| Compound | Symmetry | Case | Functional | Remark | Result | observed |
|---|---|---|---|---|---|---|
| magnetite (Fe3O4) | Fd-3m | +3% uniaxial strain along [001], other dimensions held | SevenNet-0 (machine-learned potential) | without LO-TO splitting | highest zone-center phonon frequency 533 cm⁻¹ | unstrained Fe3O4 (cubic inverse spinel, Fd-3m): highest zone-centre phonon = 668 cm⁻¹ (single crystal, Raman spectroscopy) |
| Cu3Au-type Ni3Pt | - | - | r²SCAN+SOC | - | computed band gap 0.0 eV | - |
| SnSi5 | P3m1 | - | PET-MAD-S 1.6 (machine-learned potential) | without LO-TO splitting | highest zone-center phonon frequency 495 cm⁻¹ | - |
| InCdTlCl6 | P312 | on the lattice of TlHgInCl6 | DD-r²SCANH | - | computed smallest direct gap 6.229 eV | - |
| Bi2Mg2NaK | P4mm | - | B3LYP | - | computed smallest direct gap 1.087 eV | - |
| AgNi3Co2 | P4/mmm | - | DFT (PBEsol) | - | density of states within about 0.2 eV of the Fermi level 1.030 states/eV per atom; spin polarisation near the Fermi level -71.30 %; shear modulus (Hill average) 86.27 GPa; Young's modulus (Hill average) 226.3 GPa; elastic constant C11 356.0 GPa; elastic constant C12 85.14 GPa | - |
| Cd4MgTe5 | I-4m2 | - | PET-OMAD-S (machine-learned potential) | - | shear modulus (Hill average) 12.38 GPa; Young's modulus (Hill average) 33.59 GPa; elastic constant C11 59.60 GPa; elastic constant C12 23.70 GPa; elastic constant C13 34.17 GPa; elastic constant C33 48.70 GPa | - |
| GaInAlCo4Ge | Pmm2 | - | PET-OMat-S (machine-learned potential) | - | transverse speed of sound in a polycrystal 2.476 km/s; elastic Debye temperature 353.2 K | - |
| ordered PtSe1.5Te0.5 | P3m1 | - | vdW-DF-cx | - | volume 21 Å³ per atom | - |
| InBa3O | Pm-3m | +3% biaxial strain in the (001) plane | TM | - | volume 34 Å³ per atom | - |
| CdZnHgSe3 | Cc | - | hybrid DFT (HSE06) | - | computed band gap 1.1 eV | - |
| In2YCsBr6 | R3 | - | HISS | - | hole mass (harmonic mean over directions) 1.019 m_e; shear modulus (Hill average) 1.85 GPa; Young's modulus (Hill average) 5.28 GPa; elastic constant C11 16.28 GPa; elastic constant C12 14.42 GPa; elastic constant C13 9.00 GPa | - |
| CrWNb4 | P4/mmm | - | DFT (PBEsol) | - | density of states within about 0.2 eV of the Fermi level 1.031 states/eV per atom; shear modulus (Hill average) 39.55 GPa; Young's modulus (Hill average) 111.7 GPa; elastic constant C11 331.5 GPa; elastic constant C12 159.2 GPa; elastic constant C13 152.7 GPa | - |
| Ag2Cu2ScMg | Imm2 | - | DFT (r2SCAN) | - | density of states within about 0.4 eV of the Fermi level 0.493 states/eV per atom; highest zone-centre vibration of the computed cell 276.1 cm⁻¹; energy of mixing from MgScCu4 and MgScAg4 in the F-43m structure 40.29 meV/atom | - |
| NiPdLa2Sb2 | P-6m2 | - | PET-OMat-S (machine-learned potential) | - | elastic constant C44 34.75 GPa; Poisson's ratio (Hill average) 0.333; longitudinal speed of sound in a polycrystal 3.894 km/s; transverse speed of sound in a polycrystal 1.947 km/s; elastic Debye temperature 223.0 K | - |
| InBa5 | P4/mmm | - | DFT (PBEsol) | without LO-TO splitting | highest zone-center phonon frequency 86 cm⁻¹ | - |
| MoHfC | P31m | - | SCAN | - | density of states within about 0.2 eV of the Fermi level 0.536 states/eV per atom | - |
| Pt9NiMn2 | P-3m1 | - | DFT (PBEsol) | - | formation energy -0.2 eV per atom | - |
| Ti3Cu4Si2 | P-62m | on the lattice of Ti3Cu4Ge2 | vdW-DF3-opt1 | - | density of states within about 0.2 eV of the Fermi level 0.512 states/eV per atom | - |
| CuLaBaSe3 | Cmcm | on the lattice of BaYCuSe3 | PBEsol0 | - | computed band gap 2.4 eV | - |
| GeSe (germanium(II) selenide) | R-3m | - | SCAN | doubtful: the gap is so narrow that the bands may be crossed or inverted | computed band gap 0.1 eV | GeSe (Pnma): band gap = 1.2 eV (optical) |
| Zn7CdS5Se3 | P3m1 | on the lattice of MgZn7S5Se3 | r²SCAN+rVV10 | - | computed smallest direct gap 1.397 eV | - |
| TlRb5C2O6F2 | Pm | - | hybrid DFT (HSE06) | - | computed band gap 5.2 eV | - |
| SnMgCuAgTe4 | I-4 | +1% uniaxial strain along [001] | DFT (PBEsol) | - | energy relative to the unstrained cell 0.262 meV/atom; uniaxial stress, positive in tension 0.269 GPa | - |
| Ir2ZrAs2 | I4/mmm | - | hybrid DFT (HSE06) | - | lowest optical phonon at the zone centre (negative if imaginary) 23.29 cm⁻¹ | - |
| BiTaNa2O6 | R3 | -0.8% biaxial strain in the (10-10) plane | hybrid DFT (HSE06) | - | computed smallest direct gap 3.111 eV | - |
| GeO2 (germanium(IV) oxide) | Ima2 | +2% uniaxial strain along [100] | r²SCAN+SOC | - | volume 19 Å³ per atom | unstrained GeO2 (P42/mnm): volume = 9.22 Å³/atom (diffraction) |
| Sc5GdTeO12 | P1 | - | MACE-MPA-0 (machine-learned potential) | - | transverse speed of sound in a polycrystal 3.733 km/s; elastic Debye temperature 539.0 K | - |
| orthorhombic zinc silicon nitride | Pna21 | -1% biaxial strain in the (001) plane | r²SCAN+D3(BJ) | - | computed smallest direct gap 4.267 eV | - |
| Zn4SSe2Te | Pmm2 | - | r²SCAN+rVV10 | doubtful: it includes the strain energy of another functional's geometry | formation energy -0.8 eV per atom | - |
| ZrHfFe2Mn2Si4 | C222 | - | DFT (r2SCAN) | without LO-TO splitting | highest zone-center phonon frequency 514 cm⁻¹ | - |
| CuNiMg4 | I422 | - | DFT (PBEsol) | doubtful | density of states within about 0.2 eV of the Fermi level 0.507 states/eV per atom | - |